Calculated properties

CaLu2O4 (space group Fd-3m, No. 227) was studied in PBEsol+D3 (remark: doubtful: it includes the strain energy of another functional's geometry), where its formation enthalpy equals -3.44 eV per atom.
MgPb5Se2Te4 (space group P3m1) was studied in DFT (r2SCAN), where its formation enthalpy equals -0.52 eV per atom.
Ge2SnSSe5 (space group Cm) was studied in r²SCAN+D3(BJ), where its formation enthalpy equals -0.27 eV per atom.
PtGa (space group R-3m, No. 166) was studied in hybrid DFT (HSE06) (remark: doubtful: it includes the strain energy of another functional's geometry), where its formation enthalpy equals -0.64 eV per atom. When PtGa (P213) is measured, the formation enthalpy is -115 kJ/mol (give or take 0.024, by direct synthesis calorimetry).
CaPt2AlGa (space group P4/nmm) was studied in hybrid DFT (HSE06) (remark: doubtful: it includes the strain energy of another functional's geometry), where its formation enthalpy equals -1.06 eV per atom.
GaAsO4 (space group C2221) was studied in MS2, where its formation enthalpy equals -1.61 eV per atom. As measured, GaAsO4 (P3121) has a formation enthalpy of -240.6 kcal/mol (298 K).
Within DFT (r2SCAN), LuPt2Al2 (space group P4/nmm, No. 129) is found to have a formation enthalpy of -1.18 eV per atom.
Ni5In2 (space group Cccm) was studied in DFT (r2SCAN), where its formation enthalpy equals -0.07 eV per atom.
FeN (space group I4/mmm, No. 139) was studied in PET-OMat-S (machine-learned potential), where its formation enthalpy equals 0.16 eV per atom.
ordered TaSn0.5Si1.5C3 (space group P1, No. 1) was studied in DFT (PBEsol), where its formation enthalpy equals 0.56 eV per atom.
FeRu3Al12 (space group Amm2) was studied in revTPSS (remark: doubtful: it includes the strain energy of another functional's geometry), where its formation enthalpy equals -0.37 eV per atom.
Within DFT (PBEsol), Tl3NbO4 (space group I-42m, No. 121) is found to have a formation enthalpy of -1.52 eV per atom.
CaHfPb2O6 (space group F-43m, No. 216) was studied in DFT (LDA) (remark: doubtful: it includes the strain energy of another functional's geometry), where its formation enthalpy equals -2.31 eV per atom.
Within DFT (LDA), UCo2Ni2In (space group P-4m2, No. 115) (remark: doubtful: it includes the strain energy of another functional's geometry) is found to have a formation enthalpy of -0.18 eV per atom.
NiAu7 (space group I4/mmm, No. 139) was studied in hybrid DFT (HSE06), where its formation enthalpy equals 0.08 eV per atom.
C6Cl4S4 (space group P21/c, No. 14) was studied in HSE06+D3(BJ), where its formation enthalpy equals 0.12 eV per atom.
Co2ClI5 (space group Amm2) was studied in rev-vdW-DF2, where its formation enthalpy equals -0.49 eV per atom.
TaMn2Ga (space group P4/mmm, No. 123) was studied in hybrid DFT (HSE06) (remark: doubtful: it includes the strain energy of another functional's geometry), where its formation enthalpy equals 0.17 eV per atom.
Zr4AlN5 (space group R-3m, No. 166) was studied in DFT (PBEsol), where its formation enthalpy equals -1.76 eV per atom.
Ni2AgCuIn2 (space group P-6m2, No. 187) was studied in DFT (PBEsol), where its formation enthalpy equals 0.10 eV per atom.
Within DFT (r2SCAN), Ac2SeTeF2 (space group P-3m1, No. 164) is found to have a formation enthalpy of -3.30 eV per atom.
PbSnBi2 (space group Fm-3m) was studied in MACE-MPA-0 (machine-learned potential), where its formation enthalpy equals 0.08 eV per atom.
Within GAM, Ni8Li3ZnGe4 (space group I4/mmm, No. 139) (remark: doubtful: it relaxed to a cell whose proportions differ from the given one's by over 8%) is found to have a formation enthalpy of -0.24 eV per atom.
Within PET-OMat-S (machine-learned potential), ordered Sc0.6In0.2Al0.2N (space group R3m, No. 160) is found to have a formation enthalpy of -1.31 eV per atom.
In2BiTe (space group P4/mmm) was studied in GAM, where its formation enthalpy equals 0.06 eV per atom.
ZrTeFI (space group R3m, No. 160) (R3m order with 55% unlike pairs) was studied in r²SCAN+D3(BJ), where its formation enthalpy equals -1.94 eV per atom.
K2Li2HfTe4 (space group C2/m, No. 12) was studied in SCAN, where its formation enthalpy equals -1.12 eV per atom.
Within DFT (PBEsol), Mg4Ag2Au4InPb (space group P2/m, No. 10) is found to have a formation enthalpy of -0.35 eV per atom.
ordered Mg0.125Cd0.5Zn0.375S (space group P3m1, No. 156) was studied in PET-MAD-S 1.6 (machine-learned potential), where its formation enthalpy equals -0.98 eV per atom.
Within PET-MAD-S 1.6 (machine-learned potential), W2Sn3Se10 (space group C2/m, No. 12) (remark: doubtful: it includes the strain energy of another functional's geometry) is found to have a formation enthalpy of -0.35 eV per atom.
NiS2 (space group P-3m1, No. 164) was studied in DFT (r2SCAN) (remark: doubtful: it includes the strain energy of another functional's geometry), where its formation enthalpy equals -0.32 eV per atom. Measurements on NiS2 (Pa-3) find a formation enthalpy of -130 kJ/mol.
WVRe2Te8 (space group Imm2, No. 44) was studied in MACE-MPA-0 (machine-learned potential) (remark: doubtful: it includes the strain energy of another functional's geometry), where its formation enthalpy equals 0.02 eV per atom.